crystal & space group & system & expt. & theory & remark & result \\
\hline
Mn3Pt & Pm-3m & - & - & SevenNet-l3i5 (machine-learned potential) & - & highest zone-center phonon frequency of the computed cell 204.3 cm^-1 \\
LuPO4 & P4/nbm & - & LuPO4 (I41/amd): optical gap 8.6 eV (host exciton creation energy) & RS-DDH & - & calculated direct gap Eg,dir 7.820 eV \\
chalcopyrite ZnGeN2 & - & - & ZnGeN2 (Pna21): volume 11.40 Å³/atom (diffraction) & BEEF-vdW & - & average volume per atom 11.9 Å^3/atom \\
Hf2C & P42/mnm & - & - & PBEsol & - & phonon-induced electrical resistivity parallel to the basal plane at room temperature 30.09 μΩ-cm; phonon-limited resistivity along the c axis at room temperature 20.10 μΩ-cm; e-ph coupling constant 0.356; electron mean free path at room temperature 5.374 nm \\
GaAl3N4 & P-4m2 & (001) in-plane biaxial strain of -3.6% & GaAl3N4 (alloy, P63mc): band gap 5.2 eV (film, doped, 295 K, photoluminescence) & HSE06 & - & calculated electronic band gap 4.25 eV \\
BaCa3S4 & P4/mmm & at 2 GPa & - & r2SCAN+SOC & - & average volume per atom 25.2 Å^3/atom \\
Mg6SO3Se2 & P1 & - & - & r²SCAN & without LO-TO splitting & top zone-centre optical mode 550 cm^-1 \\
SrLa2 & I4/mmm & - & - & LDA & - & electronic DOS in a window of about ±0.2 eV centered on the Fermi energy 1.069 states/eV per atom; Fermi-surface average of vF 3.010 10⁵ m/s \\